Cd2Zn2Te3Se (space group R3m)
functional: DFT (LDA)
bulk modulus: 51 GPa

rock-salt CdO
functional: MACE-MPA-0 (machine-learned potential)
bulk modulus: 123 GPa
expt.: bulk modulus = 147 GPa (powder, high-pressure X-ray diffraction)